We ran r2SCAN on a neutral Bi vacancy in CsNa2Bi (R-3m) (32-atom cell) and found that its largest local magnetic moment (spin contribution) is 0.021 μB.
We ran HISS on a neutral Y vacancy in a sheet of YHBrI (36-atom cell) (remark: doubtful: differences from other cells or methods may come from unequal k-meshes, smearings or other settings) and found that its largest local magnetic moment (spin contribution) is 0.560 μB.
When the chromium bromide CrBr2 (P42/mnm, no. 136) is calculated with HSE06, the largest local magnetic moment (spin contribution) is 3.730 μB.
We ran SCAN+rVV10 on a (001)-oriented surface of scheelite VDyO4 (slab thickness = 5.6 Å) and found that its largest local magnetic moment (spin contribution) is 4.912 μB.
We ran r2SCAN on the niobium vanadium manganese selenide NbVMnSe4 (P1, no. 1) and found that its largest local magnetic moment (spin contribution) is 4.310 μB.
When P substituting for N in CeN (Fm-3m) (25% P) is calculated with PBEsol, the largest local magnetic moment (spin contribution) is 0.271 μB, the mean density of states in a window of roughly ±0.4 eV centred on EF is 2.327 states/eV per atom and the spin polarization near the Fermi level is 21.39 %.
When Ni3V2O8 (Cmce) is calculated with SOGGA11, the largest local magnetic moment (spin contribution) is 1.528 μB. In experiments on it, the ordered moment is 2.28 μB (single crystal, for Ni, 0.1 K, single-crystal neutron diffraction).
When the iron aluminum oxide FeAlO4 (I41md, no. 109) is calculated with r²SCAN+rVV10 (remark: not the ground state), the largest local magnetic moment (spin contribution) is 2.214 μB.
When a neutral Cs vacancy in CsCuS (Cmcm) (36-atom cell) is calculated with r2SCAN, the largest local magnetic moment (spin contribution) is 0.077 μB.
When a (100)-oriented surface of trirutile VTa2O6 (slab thickness = 7.1 Å) is calculated with r2SCAN (remark: not the ground state), the largest local magnetic moment (spin contribution) is 2.200 μB.
When a (010)-oriented surface of silver cobalt fluoride AgCoF4 (Cmmm, no. 65) (slab thickness = 7.2 Å) is calculated with r2SCAN (remark: not the ground state), the largest local magnetic moment (spin contribution) is 3.126 μB.
When a (010)-oriented surface of sodium chromium fluoride Na2CrF4 (P21/c, no. 14) (slab thickness = 18.7 Å) is calculated with HSE06, the largest local magnetic moment (spin contribution) is 3.308 μB.
We ran r2SCAN on neutral H(i) in rock salt SrS (32-atom supercell) (remark: doubtful) and found that its largest local magnetic moment (spin contribution) is 0.491 μB.
We ran PBEsol on a (001)-oriented surface of hafnium iron germanide HfFe4Ge6 (I-42m, no. 121) (slab thickness = 4.3 Å) and found that its largest local magnetic moment (spin contribution) is 2.306 μB.
When the uranium antimonide USb2 (P4/nmm, no. 129) is calculated with r2SCAN, the largest local magnetic moment (spin contribution) is 2.106 μB. Experiment gives it an ordered moment of 1.9 μB (single crystal, for U, elastic neutron scattering).
When neutral Cu(i) in lanthanum chromium fluoride LaCrF6 (Fm-3m, no. 225) (32-atom supercell) is calculated with r2SCAN, the largest local magnetic moment (spin contribution) is 2.543 μB.